monoclinic BiGaO3 (space group C2/m) was studied in PET-OMat-S (machine-learned potential), where its volume equals 14 A^3/atom.
Within DFT (PBEsol), monoclinic In2GeSiO7 (space group Cm) (+2.4% (001) biaxial strain) is found to have a volume of 13 A^3/atom.
tetragonal SnSe2 (tin diselenide) (space group I-42d) was studied in WC (remark: doubtful: it relaxed to a cell whose proportions differ from the given one's by over 8%), where its volume equals 30 A^3/atom. When SnSe2 (P-3m1) is measured, the volume is 25.64 Å³/atom (diffraction).
Within GFN1-xTB (tight binding), tetragonal GaAl2PAs2 (space group I-4m2) (+1% (001) biaxial strain) is found to have a volume of 22 A^3/atom.